[GGA-PBE] AlCd2Pd (Pm, monoclinic): theoretical band-gap energy = 0.00 eV
[B3LYP] LuYLa2O6 (P3m1, trigonal), (0001)-plane biaxial strain: -3%: theoretical band-gap energy = 5.29 eV
[HSE06@PBE] ZnAgLaAs2 (P3m1, trigonal), applied [1-100]–[0001] shear of +1.8%: theoretical band-gap energy = 0.69 eV
[PBE+D3] magnesium metagermanate (R32, rhombohedral), (11-20)-plane biaxial strain: -1.6%: theoretical band-gap energy = 3.16 eV [lab value: unstrained MgGeO3 (Pbca): optical gap = 5.68 eV (polycrystal, 295 K, diffuse reflectance)]